Calculated properties

Q: What does PBEsol give for RuNi12Ga3 (No. 123)?
A: The net magnetization is 0.05 Bohr magnetons per atom.

Q: What does r²SCAN give for KMnBiCl6 (No. 149) (collinear AFM, moments changing sign from one (10-10) plane to the next)?
A: The net magnetization is 0.00 Bohr magnetons per atom.

Q: What does TASK give for MnZnGa4O8 (No. 216)?
A: The net magnetization is 0.36 Bohr magnetons per atom.

Task: estimate the BLYP result for alpha-nickel molybdate ((100) in-plane biaxial strain of +0.8%).
Answer: net magnetization 0.33 Bohr magnetons per atom

Task: estimate the PBEsol result for MnCoNi2 (No. 47) ((001) in-plane biaxial strain of +1.5%).
Answer: net magnetization 0.00 Bohr magnetons per atom

Task: estimate the rev-vdW-DF2 result for MnS6F2 (C2/m) (-3.6% biaxial strain in the (010) plane, other dimensions held).
Answer: net magnetization 0.56 Bohr magnetons per atom

Q: What does PBEsol+SOC give for UAsSe (P4/nmm)?
A: The net magnetization is 0.57 Bohr magnetons per atom.
When UAsSe (P4/nmm) is measured, the saturation moment per atom is 0.43 μB (4.2 K, spontaneous moment from easy-axis magnetisation).

Task: estimate the r2SCAN-L result for ReFe2Al (No. 216).
Answer: net magnetization 0.96 Bohr magnetons per atom

Q: What does r2SCAN-L give for Co2MnGa (P4/mmm) (started as P4/mmm (form 1))?
A: The net magnetization is 1.11 Bohr magnetons per atom.
In experiments on Co2MnGa (L21 full Heusler (Cu2MnAl type), Fm-3m), the saturation moment per atom is 1.012 μB (magnetometry).

Q: What does PBEsol give for SrV2MoO8 (C2/m) (-2.25% biaxial strain in the (010) plane, other dimensions held)?
A: The net magnetization is 0.07 Bohr magnetons per atom.

Task: estimate the TASK result for Mn3CoNi4 (P4/mmm) (+3% biaxial strain in the (001) plane, other dimensions held).
Answer: net magnetization 1.98 Bohr magnetons per atom

Task: estimate the PBEsol result for TiFeIrZn (F-43m) (spins tetrahedral).
Answer: net magnetization 0.00 Bohr magnetons per atom

Q: What does v2-sregTM give for V2Zr3S3Se7 (P3m1)?
A: The net magnetization is 0.15 Bohr magnetons per atom.

Task: estimate the PBEsol result for Fe2Co3Ga (P-3m1) (+1% biaxial strain in the (0001) plane).
Answer: net magnetization 1.60 Bohr magnetons per atom

Q: What does vdW-DF2 give for Ba2LuRuO6 (No. 123)?
A: The net magnetization is 0.25 Bohr magnetons per atom.

Task: estimate the WC result for Co2CrGaO6 (No. 146).
Answer: net magnetization 0.30 Bohr magnetons per atom